First-principles data

Crystal  Symmetry  Case  Method  Remark  Result  experimental value
tetragonal NbPt3  I4/mmm  -  LDA  -  DOS near E_F (about ±0.4 eV) 0.577 states/eV per atom  -
cubic Ba2NbO6Ru  Fm-3m  -  PBEsol+DMFT  -  largest local d moment surviving at long times in the paramagnet 0.841 μB; largest unscreened (instantaneous) d-shell local moment 1.405 μB  -
tetragonal aluminium monosulfide  I4/mmm  -  PBEsol  -  V/N 17.1 Å³/atom  -
trigonal AgAl2LaPd2  P-3m1  -  PBEsol  -  formation enthalpy -0.67 eV per atom  -
Fe4Pt6CoNi  P4/mmm  1 + 1 superlattice  HSE06  doubtful: it includes the strain energy of another functional's geometry  formation enthalpy -0.48 eV per atom  -
WC-type molybdenum mononitride  -  -  PET-MAD-S 1.6 (machine-learned potential)  -  V/N 10.1 Å³/atom  MoN (P63mc): volume 10.01 Å³/atom (diffraction)
cubic titanium(IV) selenide  Fd-3m  -  PBEsol+DMFT  -  largest local d moment surviving at long times in the paramagnet 0.065 μB; largest unscreened (instantaneous) d-shell local moment 1.457 μB  -
hexagonal Ir3Nb2Ru3  P-6m2  1 + 1 superlattice  PBEsol  -  DOS near E_F (about ±0.4 eV) 0.990 states/eV per atom; modulus of rigidity (Hill average) 169.0 GPa; Young's modulus E in the Hill approximation 431.1 GPa; max. Γ phonon freq. (computed cell) 222.9 cm-1; ν (Hill average) 0.275; polycrystalline longitudinal elastic wave velocity v_l 5.967 km s⁻¹  -